r²SCAN gives In4N2PAs (space group P3m1) a unit-cell parameter a of 3.874 Å, a c-axis length of 12.82 Å, a theoretical density of 5.908 g/cc and an avg. NN distance r<sub>NN</sub> of 2.313 Å.
r²SCAN predicts that C2 Hf1 Si1 (space group P6<sub>3</sub>mc, no. 186) (at 2.5 GPa) has a unit-cell parameter a of 3.344 Å, a c-axis length of 10.68 Å, a theoretical density of 7.405 g/cc, an avg. NN distance r<sub>NN</sub> of 1.938 Å, a minimum first-shell distance around Hf of 2.071 Å and a maximum first-shell bond length around hafnium of 2.223 Å.
r²SCAN predicts that hexagonal InGaO<sub>3</sub> ((11-20) biaxial strain, ε = -0.8%) has a unit-cell parameter a of 3.316 Å, a c-axis length of 11.97 Å, a theoretical density of 6.719 g/cc, an avg. NN distance r<sub>NN</sub> of 1.983 Å, a minimum first-shell distance around In of 2.180 Å and a maximum first-shell bond length around indium of 2.192 Å. When unstrained InGaO3 (P63/mmc) is measured, a = 3.31, c = 12.039 Å (diffraction).
HSE06 gives Ge5SSeTe3 (space group Cm) a unit-cell parameter a of 7.599 Å, a b-axis length of 4.060 Å, a c-axis length of 16.59 Å, a theoretical density of 5.590 g/cc, an avg. NN distance r<sub>NN</sub> of 2.653 Å and a β (conventional cell) of 95.84 °.
r²SCAN predicts that C1 Ga1 Ti3 (space group Cmcm, no. 63) has a unit-cell parameter a of 3.133 Å, a b-axis length of 10.67 Å, a c-axis length of 8.402 Å, a theoretical density of 5.328 g/cc, an avg. NN distance r<sub>NN</sub> of 2.231 Å and a minimum first-shell distance around Ti of 2.105 Å.
HSE06 gives Ba1 S3 Sn1 (space group R-3c, no. 167) a unit-cell parameter a of 7.236 Å, a c-axis length of 16.62 Å, a theoretical density of 4.657 g/cc and an avg. NN distance r<sub>NN</sub> of 2.667 Å. In the lab, Ba1 S3 Sn1 (monoclinic) shows a density of 4.14 g/cm³ (experimental).
r²SCAN gives Au5 Y1 (space group F-43m, no. 216) a unit-cell parameter a of 7.758 Å, a theoretical density of 15.28 g/cc and an avg. NN distance r<sub>NN</sub> of 2.896 Å.
r2SCAN+D3(BJ) gives P (space group Amm2, no. 38) ((001) biaxial strain, ε = -1%) a unit-cell parameter a of 3.209 Å, a b-axis length of 9.839 Å, a c-axis length of 7.904 Å, a theoretical density of 2.473 g/cc, an avg. NN distance r<sub>NN</sub> of 2.160 Å and a minimum first-shell distance around P of 2.125 Å. When unstrained P (white (cubic), I-43m) is measured, the density is 1.82 g/cm³.
r²SCAN predicts that Ge2 O8 Si1 Zr1 (space group Immm, no. 71) (at 5 GPa) has a unit-cell parameter a of 5.867 Å, a b-axis length of 6.162 Å, a c-axis length of 6.420 Å, a theoretical density of 5.618 g/cc, an avg. NN distance r<sub>NN</sub> of 1.839 Å and a ⟨d<sub>NN</sub>⟩ (Si site, 6-fold coordination) of 1.824 Å.
r²SCAN gives MgCdSTe (space group P3m1) a unit-cell parameter a of 4.359 Å, a c-axis length of 7.074 Å, a theoretical density of 4.227 g/cc and an avg. NN distance r<sub>NN</sub> of 2.559 Å.
r²SCAN predicts that Al2 Se4 Sr1 (space group Cccm, no. 66) has a unit-cell parameter a of 6.222 Å, a b-axis length of 11.03 Å, a c-axis length of 11.06 Å, a theoretical density of 4.003 g/cc and an avg. NN distance r<sub>NN</sub> of 2.515 Å. As measured, it has a = 6.27 Å (crystal structure determination, on the paper's own axes).
HSE06 gives Au2 Rb2 Se1 Te1 (space group Amm2, no. 38) a unit-cell parameter a of 7.379 Å, a b-axis length of 7.151 Å, a c-axis length of 8.536 Å, a theoretical density of 5.689 g/cc, an avg. NN distance r<sub>NN</sub> of 2.845 Å and an average bond length from Te to its 2 closest atoms of 2.591 Å.
PBEsol gives AgGa2Al5 (space group Fmmm) a unit-cell parameter a of 8.023 Å, a b-axis length of 8.060 Å, a c-axis length of 8.141 Å, a theoretical density of 4.822 g/cc and an avg. NN distance r<sub>NN</sub> of 2.843 Å.
HSE06 predicts that Li2 Na1 Rh3 Sn3 Zr3 (space group Imm2, no. 44) has a unit-cell parameter a of 4.574 Å, a b-axis length of 13.72 Å, a c-axis length of 6.482 Å, a theoretical density of 7.961 g/cc, an avg. NN distance r<sub>NN</sub> of 2.772 Å and a minimum first-shell distance around Na of 2.822 Å.
r²SCAN gives MgCd2S3 (space group I-4m2) a unit-cell parameter a of 4.111 Å, a c-axis length of 17.36 Å, a theoretical density of 3.909 g/cc and an avg. NN distance r<sub>NN</sub> of 2.498 Å.
r²SCAN gives Ge1 S1 Sn1 Te1 (space group Cm, no. 8) a unit-cell parameter a of 7.151 Å, a b-axis length of 4.128 Å, a c-axis length of 7.711 Å, a theoretical density of 5.385 g/cc, an avg. NN distance r<sub>NN</sub> of 2.761 Å and an average bond length from Te to its 3 closest atoms of 2.809 Å.
rVV10 predicts that N (space group C2/c, no. 15) has a unit-cell parameter a of 6.201 Å, a b-axis length of 3.960 Å, a c-axis length of 6.918 Å, a theoretical density of 1.169 g/cc, an avg. NN distance r<sub>NN</sub> of 1.104 Å and a β (conventional cell) of 110.5 °. Experiment gives N2 (solid) a density of 1035 kg/m³.
HSE06 gives Pb4CdSTe4 (space group R-3m) (-1.6% biaxial strain in the (0001) plane) a unit-cell parameter a of 4.397 Å, a c-axis length of 55.53 Å, a theoretical density of 7.951 g/cc, an avg. NN distance r<sub>NN</sub> of 3.100 Å, a minimum first-shell distance around Te of 3.042 Å and a maximum first-shell bond length around tellurium of 3.236 Å.
r²SCAN predicts that MgCd3S3Se (space group P3m1) (-1.2% biaxial strain in the (0001) plane) has a unit-cell parameter a of 4.121 Å, a c-axis length of 13.73 Å, a theoretical density of 4.415 g/cc, an avg. NN distance r<sub>NN</sub> of 2.527 Å, a minimum first-shell distance around S of 2.483 Å and a maximum first-shell bond length around sulfur of 2.547 Å.
r²SCAN predicts that In3Ga2P4Sb (space group R3m) has a unit-cell parameter a of 4.131 Å, a c-axis length of 51.18 Å, a theoretical density of 4.805 g/cc and an avg. NN distance r<sub>NN</sub> of 2.480 Å.
r²SCAN gives YAlO3 (space group Pnma) (at 9 GPa) a unit-cell parameter a of 5.239 Å, a b-axis length of 7.288 Å, a c-axis length of 5.123 Å, a theoretical density of 5.566 g/cc, an avg. NN distance r<sub>NN</sub> of 1.946 Å and a minimum first-shell distance around Y of 2.230 Å. Experiment gives YAlO3 (perovskite, Pnma) a = 3.68 Å (cubic or pseudocubic cell, on the paper's own axes). Experiment gives YAlO3 (perovskite, Pnma) at ambient pressure a density of 5.37 g/cm³ (single crystal).
r²SCAN gives Ag1 Cu3 Pt1 (space group Cm, no. 8) a unit-cell parameter a of 4.699 Å, a b-axis length of 2.708 Å, a c-axis length of 10.79 Å, a theoretical density of 12.06 g/cc, an avg. NN distance r<sub>NN</sub> of 2.596 Å and an average bond length from Pt to its 12 closest atoms of 2.681 Å.
r2SCAN+D3(BJ) gives ZrMo2O8 (space group C2/m) a unit-cell parameter a of 9.809 Å, a b-axis length of 6.001 Å, a theoretical density of 4.233 g/cc, an avg. NN distance r<sub>NN</sub> of 1.786 Å, a β (conventional cell) of 94.12 ° and a minimum first-shell distance around Mo of 1.710 Å. Measurements on ZrMo2O8 (monoclinic, C2/c) find a density of 4.771 g/cm³ (powder, X-ray density, X-ray diffraction).
r²SCAN gives stannite Cu<sub>2</sub>HgSiTe<sub>4</sub> ((110) biaxial strain, ε = +3%) a unit-cell parameter a of 6.182 Å, a c-axis length of 12.20 Å, a theoretical density of 6.180 g/cc, an avg. NN distance r<sub>NN</sub> of 2.621 Å, a minimum first-shell distance around Hg of 2.861 Å and a maximum first-shell bond length around mercury of 2.906 Å. As measured, unstrained Cu2HgSiTe4 (tetragonal, I-42m) has a = 6.092, c = 11.831 Å and a density of 6.5416 g/cm³ (calculated from X-ray cell).
r²SCAN predicts that Hg4 Mg1 S1 Te4 (space group I-4m2, no. 119) ((001) biaxial strain, ε = -1.5%) has a unit-cell parameter a of 4.500 Å, a c-axis length of 32.41 Å, a theoretical density of 6.928 g/cc, an avg. NN distance r<sub>NN</sub> of 2.749 Å, a minimum first-shell distance around Te of 2.781 Å and a maximum first-shell bond length around tellurium of 2.834 Å.
r²SCAN gives Ag1 Pd2 Sc1 (space group P4/mmm, no. 123) a unit-cell parameter a of 4.135 Å, a c-axis length of 3.801 Å, a theoretical density of 9.343 g/cc and an avg. NN distance r<sub>NN</sub> of 2.808 Å.
r²SCAN predicts that Ca1 Ga1 Rh2 Si1 (space group I4mm, no. 107) (at 5 GPa) has a unit-cell parameter a of 4.103 Å, a c-axis length of 9.911 Å, a theoretical density of 6.840 g/cc and an avg. NN distance r<sub>NN</sub> of 2.513 Å.
r²SCAN predicts that Hg3 Mg1 Ni1 Rh1 (space group C2/m, no. 12) (at 12 GPa) has a unit-cell parameter a of 5.692 Å, a b-axis length of 8.842 Å, a c-axis length of 5.053 Å, a theoretical density of 12.08 g/cc, an avg. NN distance r<sub>NN</sub> of 2.561 Å and a minimum first-shell distance around Ni of 2.527 Å.
PBEsol gives TiPd2Sn (space group I4/mmm) a unit-cell parameter a of 4.250 Å, a c-axis length of 7.160 Å, a theoretical density of 9.745 g/cc and an avg. NN distance r<sub>NN</sub> of 2.778 Å. Measurements on it find a = 4.588, c = 6.045 Å (polycrystal, low-temperature powder XRD).
r²SCAN predicts that As1 In4 P2 Sb1 (space group P-42m, no. 111) has a unit-cell parameter a of 6.115 Å, a c-axis length of 6.128 Å, a theoretical density of 5.203 g/cc and an avg. NN distance r<sub>NN</sub> of 2.623 Å.
r²SCAN predicts that Ti2WSi2 (space group P4/mbm) has a unit-cell parameter a of 6.511 Å, a c-axis length of 3.459 Å, a theoretical density of 7.604 g/cc and an avg. NN distance r<sub>NN</sub> of 2.466 Å.
r²SCAN gives As4 Pd1 Sr3 (space group Immm, no. 71) a unit-cell parameter a of 4.785 Å, a b-axis length of 5.825 Å, a c-axis length of 15.65 Å, a theoretical density of 5.092 g/cc and an avg. NN distance r<sub>NN</sub> of 2.753 Å.